DFT results

We ran PBEsol on stishovite (SiO2) and found that its lattice parameter along the a axis is 4.194 Å, its lattice parameter c is 2.683 Å, its calculated density is 4.228 g/cm³, its ⟨d_NN⟩ is 1.768 Å and its separation of the closest pair of atoms is 1.768 Å. When SiO2 (P42/mnm) is measured, a = 4.18, c = 2.668 Å (rutile type, single crystal, single-crystal XRD) and the density is 4.28 g/cm³ (stishovite, calculated from X-ray cell).
We ran PBE on In at the Cd position (next to 3 S and 1 Se) in trigonal ordered CdS0.5Se0.5 in P3m1 (1 in 18) and found that its lattice parameter along the a axis is 4.306 Å, its lattice parameter c is 7.025 Å, its average distance from the dopant site to its 4 nearest neighbors is 2.649 Å and its change in cell volume per atom is 1.011 %.
We ran PBEsol on C at the N position (site 2 of 4) in monoclinic Sc6InN7 (scandium indium nitride) in C2/m (1 in 14) and found that its lattice parameter along the a axis is 13.93 Å, its unit cell dimension b is 3.188 Å, its lattice parameter c is 7.799 Å, its average distance from the dopant site to its 6 nearest neighbors is 2.261 Å and its change in cell volume per atom is 0.789 %.
When Sb substituting for Bi (next to 2 La, 7 Li and 1 Y) in Li6LaYBi4 in P2/m (1 in 8) is calculated with PBE, the lattice parameter along the a axis is 7.424 Å, the unit cell dimension b is 4.683 Å, the lattice parameter c is 8.116 Å, the average distance from the dopant site to its 10 nearest neighbors is 3.081 Å and the change in cell volume per atom is -0.797 %.
We ran PBEsol on Ti at the Nb position in hexagonal ordered HfTa1.5Nb0.5N3 in P-6m2 (1 in 4) and found that its lattice parameter along the a axis is 2.993 Å, its lattice parameter c is 16.53 Å, its average distance from the dopant site to its 6 nearest neighbors is 2.170 Å and its change in cell volume per atom is -0.400 %.
When Al at the Zn position (site 4 of 4) in rhombohedral ordered Mg0.2Zn0.8O in R3m (1 in 12) is calculated with PBE, the lattice parameter along the a axis is 3.272 Å, the lattice parameter c is 39.87 Å, the average distance from the dopant site to its 4 nearest neighbors is 1.819 Å and the change in cell volume per atom is -0.211 %.
We ran r2SCAN on Al at the Ge position in orthorhombic Ti3VSi2Ge2 in Pmmm (1 in 8) and found that its lattice parameter along the a axis is 3.594 Å, its unit cell dimension b is 4.369 Å, its lattice parameter c is 7.520 Å, its average distance from the dopant site to its 12 nearest neighbors is 2.735 Å and its change in cell volume per atom is -0.357 %.
We ran PBEsol on Cd at the Al position in tetragonal YGaAl2N4 (yttrium gallium aluminum nitride) in P-42m (1 in 8) and found that its lattice parameter along the a axis is 4.658 Å, its lattice parameter c is 4.667 Å, its average distance from the dopant site to its 4 nearest neighbors is 2.254 Å and its change in cell volume per atom is 2.273 %.
When Al at the Ge position in tetragonal GeSc2Te4 in I-4m2 (1 in 5) is calculated with PBE, the lattice parameter along the a axis is 5.909 Å, the lattice parameter c is 11.72 Å, the average distance from the dopant site to its 6 nearest neighbors is 2.896 Å and the change in cell volume per atom is -0.463 %.
When Ga substituting for Ge (site 1 of 9) in Ge3Si in P1 (1 in 18) is calculated with r2SCAN, the lattice parameter along the a axis is 3.972 Å, the unit cell dimension b is 6.840 Å, the lattice parameter c is 10.52 Å, the average distance from the dopant site to its 4 nearest neighbors is 2.408 Å and the change in cell volume per atom is 0.167 %.
We ran PBE on Ge substituting for P in Al2PAs in P-4m2 (1 in 8) and found that its lattice parameter along the a axis is 3.988 Å, its lattice parameter c is 5.630 Å, its average distance from the dopant site to its 4 nearest neighbors is 2.469 Å and its change in cell volume per atom is 1.073 %.
When P at the O position (site 1 of 3) in monoclinic Ta2O5 (tantalum oxide) in C2/m (5% P) is calculated with PBEsol, the lattice parameter along the a axis is 8.756 Å, the unit cell dimension b is 6.599 Å, the lattice parameter c is 6.281 Å, the average distance from the dopant site to its 2 nearest neighbors is 2.427 Å and the change in cell volume per atom is 8.090 %.
When B substituting for C (next to 4 Si) in SnSi3C2Ge2 in Pmm2 (1 in 8) is calculated with PBEsol, the lattice parameter along the a axis is 3.210 Å, the unit cell dimension b is 3.747 Å, the lattice parameter c is 10.96 Å, the average distance from the dopant site to its 4 nearest neighbors is 2.038 Å and the change in cell volume per atom is 1.202 %.
When P substituting for Se (site 1 of 2) in Pb5SSe4 in Immm (12.5% P) is calculated with r2SCAN, the lattice parameter along the a axis is 4.293 Å, the unit cell dimension b is 6.095 Å, the lattice parameter c is 21.65 Å, the average distance from the dopant site to its 6 nearest neighbors is 2.932 Å and the change in cell volume per atom is -2.090 %.
When Hg at the In position in 3R-CuInO2 (1 in 7) is calculated with PBEsol, the lattice parameter along the a axis is 3.326 Å, the lattice parameter c is 17.34 Å, the average distance from the dopant site to its 6 nearest neighbors is 2.362 Å and the change in cell volume per atom is 1.544 %.
We ran r2SCAN on Hg at the In position (site 2 of 3) in rhombohedral ordered In0.6Al0.4As in R3m (1 in 12) and found that its lattice parameter along the a axis is 4.181 Å, its lattice parameter c is 51.75 Å, its average distance from the dopant site to its 4 nearest neighbors is 2.611 Å and its change in cell volume per atom is -0.201 %.
When hexagonal Ti in P6/mmm is calculated with PBEsol, the lattice parameter along the a axis is 4.514 Å and the lattice parameter c is 2.800 Å. Measurements on it find a = 4.598 Å.
When Pt at the Rh position in hexagonal Ru-Rh compound Ru4Rh in P6_3/mmc (16.7% Pt) is calculated with PBE, the lattice parameter along the a axis is 2.723 Å, the lattice parameter c is 21.59 Å, the average distance from the dopant site to its 12 nearest neighbors is 2.723 Å and the change in cell volume per atom is 0.305 %.
We ran PBEsol on triclinic MgSnZn2O4 (magnesium tin zinc oxide) in P1 and found that its lattice parameter along the a axis is 3.279 Å, its unit cell dimension b is 5.746 Å, its lattice parameter c is 5.905 Å, its calculated density is 5.354 g/cm³, its ⟨d_NN⟩ is 1.992 Å and its average distance from Sn to its 4 nearest neighbors is 2.286 Å.
When Cr at the Nb position in hexagonal NbWSe4 (niobium tungsten selenide) in P-6m2 (1 in 4) is calculated with rVV10, the lattice parameter along the a axis is 3.407 Å, the lattice parameter c is 13.06 Å, the average distance from the dopant site to its 6 nearest neighbors is 2.544 Å and the change in cell volume per atom is -1.145 %.
When In at the Cd position (site 1 of 5) in rhombohedral ordered CdS0.6Se0.4 in R3m (6.67% In) is calculated with PBEsol, the lattice parameter along the a axis is 4.215 Å, the lattice parameter c is 51.53 Å, the average distance from the dopant site to its 4 nearest neighbors is 2.593 Å and the change in cell volume per atom is 1.150 %.
We ran PBEsol on trigonal YCuZnP2 (yttrium copper zinc phosphide) in P3m1 and found that its lattice parameter along the a axis is 3.920 Å and its lattice parameter c is 6.457 Å.
When cubic ordered Ta0.5Nb0.5Co2 in F-43m is calculated with PBE, the lattice parameter along the a axis is 6.721 Å.
We ran r2SCAN on 2H-SiC in P63mc and found that its lattice parameter along the a axis is 3.074 Å and its lattice parameter c is 5.047 Å. Measurements on SiC (P63mc) find a = 3.079, c = 5.053 Å (2H wurtzite, single crystal, X-ray diffraction).
When MgCd2ZnO4 in R3m is calculated with PBEsol, the lattice parameter along the a axis is 3.371 Å and the lattice parameter c is 34.01 Å.
We ran PBE on Hf substituting for Nb (site 1 of 2) in TaNbO5 in Pmm2 (1 in 4) and found that its lattice parameter along the a axis is 3.869 Å, its unit cell dimension b is 7.469 Å, its lattice parameter c is 6.284 Å, its average distance from the dopant site to its 5 nearest neighbors is 2.073 Å and its change in cell volume per atom is 1.482 %.
When orthorhombic GeSi4C in Imm2 is calculated with PBEsol, the lattice parameter along the a axis is 3.583 Å, the unit cell dimension b is 3.650 Å and the lattice parameter c is 15.55 Å.
We ran r2SCAN on Sn at the Cd position in rhombohedral ordered Cd0.5Zn0.5O in R3m (25% Sn) and found that its lattice parameter along the a axis is 3.351 Å, its lattice parameter c is 17.41 Å, its average distance from the dopant site to its 4 nearest neighbors is 2.176 Å and its change in cell volume per atom is 0.673 %.
We ran r2SCAN on As substituting for Se in a sheet of GaSe (1 in 18) and found that its lattice parameter along the a axis is 3.786 Å, its geometric thickness (center to center of the outermost atoms) is 4.758 Å, its average distance from the dopant site to its 3 nearest neighbors is 2.404 Å and its change in the in-plane area per atom is 0.872 %.
We ran PBE on NaAg3Li4S4 in P-43m and found that its lattice parameter along the a axis is 6.054 Å.
When Ga4TeSe3 in P3m1 is calculated with r²SCAN+D3(BJ), the lattice parameter along the a axis is 3.839 Å and the lattice parameter c is 16.32 Å.
When P substituting for S (site 2 of 3) in ZrTiS3Se in P3m1 (1 in 12) is calculated with r²SCAN+D3(BJ), the lattice parameter along the a axis is 3.564 Å, the lattice parameter c is 11.59 Å, the average distance from the dopant site to its 3 nearest neighbors is 2.538 Å and the change in cell volume per atom is -1.343 %.